Calculated properties

Task: estimate the HSE06 hybrid DFT result for B-α CsSnI3.
Answer: calculated smallest direct gap 0.847 eV

Task: estimate the HSE06 hybrid DFT result for rhombohedral ordered Si1.5Ge1.5N4 (space group R3) (uniaxial strain ∥ [0001]: +1.5%).
Answer: calculated smallest direct gap 4.489 eV

Q: What does HSE06 hybrid DFT give for cubic BAs (space group F-43m)?
A: The calculated smallest direct gap is 4.170 eV.
Measurements on it find a smallest direct gap of 4.12 eV (zinc blende, 300 K, spectroscopic ellipsometry).

Task: estimate the HSE06 hybrid DFT result for monoclinic ScGa2In3N6 (space group Cm).
Answer: calculated smallest direct gap 1.927 eV